First-principles data

Compound & Symmetry & Theory & Remark & Transverse sound velocity vt of the polycrystalline aggregate [km s⁻¹] & Debye characteristic temperature from elastic data [K] & experiment \\
\hline
Gd2C & #166 & HSE06 & - & 1.906 & 219.1 & - \\
AgSbTe2 & #38 & PBEsol & - & 1.621 & 181.9 & AgSbTe2 (alloy, Fm-3m): transverse speed of sound = 1.629 km/s (97% dense, ultrasonic pulse-echo) \\
B19 WIr & - & r2SCAN & - & 3.074 & 413.9 & - \\
Cu2B2SSe3 & #1 & MACE-MPA-0+D3(BJ) (machine-learned potential) & - & 2.633 & 347.8 & - \\
TiSiO4 & #65 & PBEsol & - & 5.935 & 939.7 & - \\
CeIrCoSi2 & #22 & MACE-MPA-0 (machine-learned potential) & - & 2.894 & 379.1 & - \\
Ca2NiO3F & #129 & r2SCAN & - & 3.624 & 530.0 & - \\
LaFe2Si & #194 & HSE06 & doubtful: the cell isn't fully relaxed & 2.512 & 306.7 & - \\
NaHTe & P21/m & HSE06 & - & 1.297 & 149.2 & - \\
YScTl2Se4 & #10 & PBEsol & - & 2.014 & 223.7 & - \\
Ti2PtSiGe & Immm & PBEsol & - & 3.275 & 440.3 & - \\
NaAuSe & #63 & BEEF-vdW & - & 1.074 & 120.0 & - \\
Zr6VCrMn8 & #139 & PBEsol & doubtful & 2.659 & 365.1 & - \\
Fe5BGe2 & #140 & PBEsol & - & 3.163 & 474.9 & - \\
RaO & P63/mmc & HSE06 & - & 1.709 & 202.0 & - \\
CdHgZn2Te4 & Pm & PBEsol & - & 1.694 & 179.9 & - \\